Lu2CBr2 [R-3m] by r²SCAN+rVV10 => calculated smallest direct gap 1.31 eV
strontium germanate (SrGeO<sub>3</sub>) [C2/c] by DFT-HSE06 => calculated smallest direct gap 4.95 eV, calculated band gap including spin-orbit coupling 4.86 eV; vs experiment: SrGeO3 (cubic perovskite, Pm-3m): smallest direct gap = 3.5 eV, band gap = 2.8 eV
GeV<sub>4</sub>S<sub>8</sub> [I-4m2] by DFT-HSE06 => calculated smallest direct gap 1.05 eV; vs experiment: GeV4S8 (F-43m): band gap = 0.3 eV (single crystal, dc resistivity)
TlRu(HF<sub>2</sub>)F<sub>4</sub> [P1] by DFT-HSE06 => calculated smallest direct gap 2.69 eV
RbLiHfSe<sub>3</sub> [P2<sub>1</sub>/m] by DFT-HSE06 => calculated smallest direct gap 1.90 eV, calculated band gap including spin-orbit coupling 1.77 eV, calculated direct gap E<sub>g</sub>,dir with spin-orbit coupling included 1.77 eV
C10H10N6O [C2/c] by DFT-HSE06 => calculated smallest direct gap 4.34 eV, calculated band gap including spin-orbit coupling 4.34 eV
Ba<sub>2</sub>Ac<sub>2</sub>Mn<sub>4</sub>O<sub>11</sub> [Cmmm] by r²SCAN+U => calculated smallest direct gap 1.15 eV, calculated band gap including spin-orbit coupling 0.24 eV
Yb(NO3)3 [P21/c] by DFT-HSE06 => calculated smallest direct gap 4.12 eV